Computed values

Task: estimate the PBE result for HfNbO₈Zr₂ [Pmm2].
Answer: mean atomic volume 11.2 Å3/atom

Task: estimate the PET-OMAD-S (machine-learned potential) result for brookite TiO2 [Pbca] (-1% uniaxial strain along [001]).
Answer: mean atomic volume 10.6 Å3/atom
As measured, unstrained TiO2 (Pbca) has a volume of 10.72 Å³/atom (diffraction).

Q: What does SevenNet-l3i5 (machine-learned potential) give for cubic double perovskite MnMoO₆Sr₂?
A: The mean atomic volume is 13.4 Å3/atom.
Measurements on MnMoO6Sr2 (P21/c) find a volume of 12.81 Å³/atom (diffraction).

Q: What does vdW-DF2 give for Cl₆PbTi [R3]?
A: The mean atomic volume is 27.9 Å3/atom.

Q: What does MACE-MPA-0 (machine-learned potential) give for O₈SiTiZr₂ [Cmm2]?
A: The mean atomic volume is 11.2 Å3/atom.

Q: What does PBE give for In₄NP₃ [P4̄3m]?
A: The mean atomic volume is 23.5 Å3/atom.

Q: What does SevenNet-l3i5 (machine-learned potential) give for In₂PSb [P3m1] (ε_[0001] = +1.5%, uniaxial)?
A: The mean atomic volume is 31.9 Å3/atom.

Task: estimate the PET-OMat-S (machine-learned potential) result for Fe₄HfTa [P6₃mc].
Answer: mean atomic volume 13.5 Å3/atom

Task: estimate the r2SCAN result for CdMgO2 [R-3m].
Answer: mean atomic volume 11.2 Å3/atom

Task: estimate the rev-vdW-DF2 result for 2H-WSe2 [P63/mmc] (+1.5% biaxial strain in the (0001) plane).
Answer: mean atomic volume 21.1 Å3/atom
Experimentally, unstrained WSe2 (P63/mmc) has a volume of 20.26 Å³/atom (diffraction).

Q: What does PW91 give for InYAl2N4 [P-42m]?
A: The mean atomic volume is 13.6 Å3/atom.

Q: What does PBEsol give for Ni3Cu3Sn2 [Pm]?
A: The mean atomic volume is 13.0 Å3/atom.

Task: estimate the MACE-MPA-0 (machine-learned potential) result for InNTiZr [P6̄m2] (ε_biax = -1.5% in the (0001) plane).
Answer: mean atomic volume 15.7 Å3/atom

Task: estimate the MACE-MPA-0 (machine-learned potential) result for Co₂Cu₃Ir₂Ni [P1] (ε_biax = +1.6% in the (001) plane).
Answer: mean atomic volume 12.6 Å3/atom

Q: What does PBE give for cadmium(II) telluride (CdTe) [P6₃/mmc]?
A: The mean atomic volume is 29.1 Å3/atom.
In experiments on CdTe (F-43m), the volume is 34.01 Å³/atom (diffraction).

Q: What does PET-MAD-S 1.6 (machine-learned potential) give for LaNbSe₄ [P4̄m2] (at a pressure of 3 GPa)?
A: The mean atomic volume is 24.9 Å3/atom.

Task: estimate the PBE result for GeSbScTe₄ [I4̄m2].
Answer: mean atomic volume 31.2 Å3/atom

Q: What does rVV10 give for Bi₈Se₃Te [P3m1]?
A: The mean atomic volume is 33.6 Å3/atom.

Task: estimate the PBE result for BiGeInSe₄ [I4̄m2].
Answer: mean atomic volume 26.8 Å3/atom

Q: What does PBE give for hafnium(IV) selenide (HfSe₂) [I4̄2d]?
A: The mean atomic volume is 35.6 Å3/atom.

Task: estimate the PBE result for As₃IZn₂ [C2/c].
Answer: mean atomic volume 24.3 Å3/atom

Q: What does PET-MAD-S 1.6 (machine-learned potential) give for B1 gallium(III) nitride?
A: The mean atomic volume is 9.4 Å3/atom.
Experiment gives GaN (P63mc) a volume of 11.52 Å³/atom (diffraction).

Q: What does PBEsol give for rock-salt NbC [Fm-3m] (-4.5% biaxial strain in the (111) plane)?
A: The mean atomic volume is 10.4 Å3/atom.
Experimentally, unstrained NbC (Fm-3m) has a volume of 11.16 Å³/atom (diffraction).

Task: estimate the r2SCAN+D3(BJ) result for Al₃As₅Ga₂ [R3m].
Answer: mean atomic volume 22.5 Å3/atom